Crystal, Symmetry, Case, Method, Remark, Result, experiment
Be4Si4SbNAs6, "P1, No. 1", -, HSE06, -, E_form -0.2 eV per atom, -
V3Mo(110), "Cmcm, No. 63", 4.9 Å thick film, HSE06, -, density of electronic states g(E) within roughly 0.2 eV on either side of the Fermi level 0.631 states/eV per atom, -
Rb2Ti6O13, "C2/m, No. 12", "neutral vacant Ti site (site 1 of 3), calculated in a cell of 42 atoms", r²SCAN+D3(BJ), -, cell spin magnetic moment 2 Bohr magnetons; maximum local spin moment 0.666 Bohr magnetons, -
Ti3TaMo8, Immm, -, r²SCAN+SOC, -, density of electronic states g(E) within roughly 0.4 eV on either side of the Fermi level 0.738 states/eV per atom, -
Zn2Cr3GaSe8, R-3m, -, HSE06, not the ground state, theoretical maximum gap around the Fermi energy 0.969 eV; theoretical E_LUMO − E_HOMO 0.969 eV; maximum local spin moment 3.119 Bohr magnetons, -
TiNbMoAl(110), "P4mm, No. 99", 9.2 Å thick film, r²SCAN+D3(BJ)-ATM+SOC, -, density of electronic states g(E) within roughly 0.2 eV on either side of the Fermi level 0.778 states/eV per atom, -
L21 Co2FeAl, -, -, HSE06, -, density of electronic states g(E) within roughly 0.4 eV on either side of the Fermi level 0.336 states/eV per atom; spin polarisation in the vicinity of the Fermi level -17.78 %; maximum local spin moment 3.154 Bohr magnetons, "CoFe0.5Al0.5 (Pm-3m): ordered moment 2.68 μB (film, 10 nm, for Fe, 300 K, XMCD sum rules)"
Hf4S3Se4Te, "P3m1, No. 156", "substitutional Lu on the Hf site (site 2 of 4), site fraction 1/12", SCAN+rVV10, -, density of electronic states g(E) within roughly 0.4 eV on either side of the Fermi level 0.145 states/eV per atom, -
Ag2In2SiS6, Cc, -, r2SCAN, -, a 12.25 Å; b-axis lattice constant 7.204 Å; unit-cell parameter c 12.23 Å, -
ScRhCuSi2, "I-4m2, No. 119", -, HSE03, -, density of electronic states g(E) within roughly 0.4 eV on either side of the Fermi level 0.476 states/eV per atom, -
In2MnZr2S6, C2/m, "neutral Cu interstitial, 33-atom cell", r2SCAN, not the ground state, cell spin magnetic moment 14.02 Bohr magnetons; maximum local spin moment 4.408 Bohr magnetons, -
Y2RuNi, "P4/mmm, No. 123", -, PBEsol, doubtful, density of electronic states g(E) within roughly 0.2 eV on either side of the Fermi level 0.491 states/eV per atom; mean magnitude of the group velocity on the Fermi surface 4.075 10⁵ m/s, -